Calculated properties

α-Ti, (0001) surface plane, 7.0 Å slab | r²SCAN | DOS within ~0.2 eV of E_F 2.096 states/eV per atom
rhombohedral CuInSn₂O₆ (space group R3, no. 146), neutral point defect V_In, simulation box of 40 atoms | r²SCAN | DOS within ~0.4 eV of E_F 0.329 states/eV per atom
rhombohedral Cd₆SSe₅ (space group R3, no. 146), point defect Au_Cd (site 3 of 4), substituted fraction x = 1/12 | r²SCAN | length of lattice vector a 7.421 Å | c-axis lattice parameter 21.13 Å | average of the 4 shortest interatomic distances from the doping site 2.585 Å | atomic volume change ΔΩ/Ω_0 -0.893 %
η2-AlCu | r²SCAN+D4 | DOS within ~0.4 eV of E_F 0.182 states/eV per atom
Co2NiSi6 (space group I4/mmm) | PET-OMat-S (machine-learned potential) | volume per atom 13 Å³/atom
orthorhombic SnCSi₂₂ (space group Amm2, no. 38) | r²SCAN | reciprocal of the direction-averaged inverse hole effective mass 0.246 m₀ | ΔH_mix relative to SnSi₁₁ (Pmm2) and CSi₁₁ (Pmm2) 2.460 meV per atom
tetragonal NiSe (space group P4/nmm, no. 129), two-dimensional structure, thickness of 4 layers | PBE+D3(BJ) | E_vac − E_F 4.8 eV
IrO2 (space group P42/mnm), neutral Ir vacancy, 24-atom cell, O-rich | GGA-PBE | defect formation enthalpy ΔH_f 0.4 eV
orthorhombic ordered W₀.₂₅Mo₀.₇₅S₂ (space group Pmm2, no. 25), point defect Cr_Mo (site 3 of 3), substituted fraction x = 1/6 | PBE+D3(BJ) (remark: doubtful) | length of lattice vector a 3.137 Å | lattice constant b 12.07 Å | c-axis lattice parameter 5.431 Å | average of the 6 shortest interatomic distances from the doping site 2.324 Å | atomic volume change ΔΩ/Ω_0 -1.104 %
trigonal ordered Al₀.₅Ga₀.₅N (space group P3m1, no. 156), (112̄0) surface plane, 4.7 Å slab | PET-OMat-S (machine-learned potential) | surface formation energy 2.0 J/m²
rhombohedral SbI3 (space group R-3), Ge substituting for Sb, under -0.5% of biaxial strain in the (0001) plane, 1 in 8 | PBE+D3(BJ) | net μ_spin per cell 0.997 μ_B | highest spin moment of any atom 0.133 μ_B
trigonal Sc₂Ge₂S₅ (space group P3̄m1, no. 164) | LDA (remark: doubtful: it includes the strain energy of another functional's geometry) | formation energy -1.3 eV atom⁻¹
rhombohedral Ca₃SiO₅ (space group R3m, no. 160), point defect N_O (site 6 of 9), substituted fraction x = 1/15 | r²SCAN | net μ_spin per cell 1 μ_B | highest spin moment of any atom 0.515 μ_B
Ag2Al5 (space group R-3m), (11-20) surface, 5.7 Å film | r²SCAN (remark: doubtful: it includes the strain energy of another functional's geometry) | surface formation energy 0.9 J/m²
CuPt-ordered InGaSb2 (space group R3m) | PET-OMat-S (machine-learned potential) | formation energy -0.1 eV atom⁻¹
rhombohedral GeBi₂Te₄ (space group R3̄m, no. 166), neutral point defect Bi_Te (3-fold site), simulation box of 28 atoms | rVV10 | average outward displacement of the defect's nearest neighbors -0.107 Å | maximum host-atom displacement Δr_max 0.127 Å
tetragonal MoSi₂, (0 0 1) surface plane, 11.7 Å slab | GGA-PBEsol | E_vac − E_F 4.5 eV [experiment: MoSi2 (I4/mmm): work function = 4.73 eV]
monoclinic NaOH, point defect F_O, substituted fraction x = 1/8 | GGA-PBEsol (remark: doubtful) | net μ_spin per cell 0.125 μ_B | highest spin moment of any atom 0.009 μ_B
Ta2Se5 (space group C2/m) | vdW-DF-cx | DOS within ~0.4 eV of E_F 0.425 states/eV per atom
monoclinic WSSe (space group Pm, no. 6) | PBE+D3(BJ) | length of lattice vector a 5.568 Å | lattice constant b 3.217 Å | c-axis lattice parameter 12.49 Å
trigonal ordered Ga₀.₅Al₀.₅As (space group P3m1, no. 156), (112̄0) surface plane, 8.1 Å slab | GGA-PBE | computed smallest direct gap 1.680 eV
trigonal FeCoNi (space group P3m1, no. 156) | LAK | magnetization M 1.8 Bohr magnetons per atom [experiment: Fe0.3333Co0.3333Ni0.3333 (alloy, Fm-3m): saturation moment per atom = 1.7 μB (5 K, SQUID magnetometry)]
BiSbTeSe2, sheet | RPBE (remark: doubtful: it includes the strain energy of another functional's geometry) | mixing energy relative to isostructural BiSbTe₃ and BiSbSe₃ sheets 13.80 meV per atom
trigonal BaI₂ (space group P31m, no. 157), neutral point defect V_I (4-fold site), supercell of 27 atoms, under barium-rich conditions | MACE-MPA-0 (machine-learned potential) | defect formation enthalpy ΔH_f -0.6 eV
wurtzite CdS (space group P63mc), neutral S vacancy, 36-atom cell | GGA-PBEsol | computed widest gap in the density of states around E_F 1.686 eV | computed energy gap between occupied and unoccupied states 1.686 eV [experiment: undoped CdS (wurtzite, P63mc): band gap = 2.42 eV (at Γ)]
In2GaSb3 (space group P3m1), neutral In vacancy (site 1 of 2), 24-atom cell, from the pure elements | PBE+D3 (remark: doubtful: it includes the strain energy of another functional's geometry) | defect formation enthalpy ΔH_f 2.0 eV
monoclinic RuCo₆ (space group C2/m, no. 12) | GGA-PBEsol | DOS within ~0.2 eV of E_F 1.460 states/eV per atom | spin polarisation in the vicinity of the Fermi level -25.87 % | highest spin moment of any atom 1.554 μ_B
trigonal Ga₄AlB₃N₄As₄ (space group P3m1, no. 156) | GGA-PBE (remark: doubtful: it includes the strain energy of another functional's geometry) | ΔH_mix relative to GaAlNAs (P3m1) and GaBNAs (P3m1) 45.53 meV per atom
Ta2NbGe4Si2 (space group C222), (001) surface, 13.4 Å film | r²SCAN | DOS within ~0.2 eV of E_F 0.648 states/eV per atom
orthorhombic AgNO₂ (space group Imm2, no. 44), two-dimensional structure, thickness of 3 layers | HSE06@PBE | computed band-gap energy 2.3 eV
inverse perovskite LiSrH₃, neutral point defect V_H, 40-atom supercell, elemental reference states | GGA-PBEsol | defect formation enthalpy ΔH_f 1.3 eV
2H-ZnSe, (112̄0) surface plane, 6.0 Å slab | GGA-PBEsol | computed band-gap energy 2.3 eV [experiment: bulk ZnSe (wurtzite, P63mc): band gap = 2.8 eV]